Simulation summary

As measured, unstrained TiO2 (phase not stated) has a static permittivity of 85 (at 10 GHz). When titanium dioxide-B (uniaxial [001] strain of +1.5%, laterally clamped) is calculated with PBEsol, the ε(0) is 32.6. We ran HSEsol on PbB2ZrS6 [R-3, rhombohedral] and found that its theoretical E_gap is 1.85 eV. We ran PET-OMat-S+D3(BJ) (machine-learned potential) on Ag2HgGeTe4 [I-42m, tetragonal] (+1% equibiaxial strain in (100)) and found that its strain energy is 0.671 meV/atom and its average of the two in-plane principal stresses (tension taken as positive) is 0.330 GPa. We ran PET-OMat-S (machine-learned potential) on YIn4As5 [I-4m2] and found that its bulk elastic modulus is 48 GPa. We ran EAM (force field) on Au2Ag3 [Immm, orthorhombic] and found that its bulk elastic modulus is 126 GPa. We ran PBEsol on Ni2VSi3 [P-4m2, tetragonal] and found that its D(E) averaged from about 0.4 eV below to about 0.4 eV above EF is 0.658 states/eV per atom and its maximum zone-centre phonon frequency ω_max of the modelled cell is 387.1 cm-1. When BaSr3Au4Sb4 [C2/m] is calculated with PET-OMat-S (machine-learned potential), the bulk elastic modulus is 46 GPa. We ran r2SCAN on Fr2Na3BrCl4 [Cm, monoclinic] and found that its mean interatomic distance between bromine and its 2 nearest neighbouring atoms is 2.821 Å and its mean interatomic distance between chlorine and its 2 nearest neighbouring atoms is 2.810 Å. When CsMgP [P4/nmm, tetragonal] is calculated with M05, the theoretical minimum vertical band gap is 2.926 eV. We ran EAM (force field) on CoNi3Ag2 [P2/m, monoclinic] and found that its atomic volume is 13.5 Å³ per atom. We ran HSEsol+SOC on SbGeSi6 [R3, rhombohedral] and found that its D(E) averaged from about 0.2 eV below to about 0.2 eV above EF is 0.273 states/eV per atom. We ran r2SCAN on Sn5Si3 [Cm, monoclinic] and found that its atomic volume is 29.1 Å³ per atom. When K2HfBr6 (potassium hexabromohafnate) [C2/m, monoclinic] is calculated with r2SCAN, the atomic volume is 33.5 Å³ per atom. We ran vdW-DF2 on CdSc2SeTe3 [P1, triclinic] and found that its atomic volume is 38.4 Å³ per atom. Measurements on ZnSiAs2 (I-42d) find a density of 4.7 g/cm³ (chalcopyrite) and a = 5.61, c = 10.88 Å (chalcopyrite, 298 K). We ran r2SCAN on chalcopyrite zinc silicon arsenide and found that its ρ is 4.702 g/cc, its avg. NN distance rNN is 2.388 Å, its cell length a is 5.608 Å, its c lattice constant is 10.93 Å and its avg. NN distance at the As site (4 neighbors) is 2.409 Å. When CoPd5 [P-62m] is calculated with MEAM (force field), the elastic stiffness coefficient c44 is 62.22 GPa, the Hill-averaged Poisson ratio is 0.354, the longitudinal acoustic velocity (polycrystalline average) is 5.351 km/s, the polycrystalline transverse sound velocity is 2.545 km/s and the Debye characteristic temperature from elastic data is 354.0 K. When KInO2 [P63/mmc, hexagonal] (+1% equibiaxial strain in (11-20)) is calculated with MACE-MPA-0 (machine-learned potential), the lowest zone-centre optic mode frequency (negative when imaginary) is 45.61 cm-1. Experimentally, GaS (P63/mmc) has a volume of 21.57 Å³/atom (diffraction). We ran r2SCAN+D3(BJ) on beta-gallium(II) sulfide and found that its atomic volume is 21.4 Å³ per atom. When Ca2VNi2 [C2/m, monoclinic] is calculated with PBEsol, the heat of formation is 0.09 eV per atom. We ran PBEsol on Cs3Ga3Sb2AsH3 [R3, rhombohedral] (remark: doubtful) and found that its ε(0) is 12.9. Experiment gives V (Im-3m) a volume of 13.83 Å³/atom (diffraction). When V (vanadium) [Pm-3n, cubic] is calculated with MEAM (force field), the atomic volume is 14.2 Å³ per atom. We ran HSE12 on Sn5SSe3Te [R3m] and found that its theoretical E_gap is 0.39 eV. We ran PBEsol on Nb2CSb MAX phase and found that its heat of formation is -0.50 eV per atom. When InS (indium monosulfide) [R-3m, rhombohedral] is calculated with optB88-vdW (remark: doubtful: it includes the strain energy of another functional's geometry), the total-energy difference E − E_Pnnm is 14.59 meV/atom.